At the r2SCAN level, (H3O)Cs3(SO4)2·H2O (P1) shows a theoretical minimum direct band gap of 5.54 eV.

According to r2SCAN+rVV10, MnSnO4 (Pnc2) has a theoretical minimum direct band gap of 1.63 eV.

According to HSE06, silver gallium telluride (I-42d) has a theoretical minimum direct band gap of 1.19 eV, a crystallographic density Dx of 5.82 g/cm3 and an energy relative to competing phases of -62 meV/atom. Experiment gives it a band gap of 1.36 eV and a density of 6.05 g/cm³ (chalcopyrite, X-ray).

At the PBE level, BaPO3 (P63mc) shows a theoretical minimum direct band gap of 4.77 eV.

According to r2SCAN+U, ZnMnO2 (I-42d) has a theoretical minimum direct band gap of 1.17 eV.

At the HSE06 level, Cs2LiVO4 (I-4) shows a theoretical minimum direct band gap of 5.39 eV.

According to r2SCAN, SrMgSiO4 (P212121) has a theoretical minimum direct band gap of 5.31 eV.

According to r2SCAN+rVV10, GdTe2O5Cl (P4/mmm) has a theoretical minimum direct band gap of 1.04 eV.

At the r2SCAN+rVV10 level, NaMg3AlS5 (P1) shows a theoretical minimum direct band gap of 3.33 eV.

At the r2SCAN+D4 level, SiHBr3·H2O (P1) shows a theoretical minimum direct band gap of 5.09 eV.

At the HSE06 level, rubidium hexatitanate (C2/m) shows a theoretical minimum direct band gap of 4.56 eV, a crystallographic density Dx of 4.07 g/cm3 and an energy relative to competing phases of -10 meV/atom.

At the HSE06 level, Ca3Cu3AsP2 (P63/mmc) shows a theoretical minimum direct band gap of 1.34 eV.

According to r2SCAN+U, 2H-barium nickelate (P63/mmc) has a theoretical minimum direct band gap of 2.00 eV.

According to HSE06, Al2Ta6O11 (P-3m1) has a theoretical minimum direct band gap of 2.04 eV.

According to r2SCAN, Li3LuF6 (P-31c) has a theoretical minimum direct band gap of 7.00 eV.

At the HSE06 level, LiGeBO3 (P-1) shows a theoretical minimum direct band gap of 4.30 eV.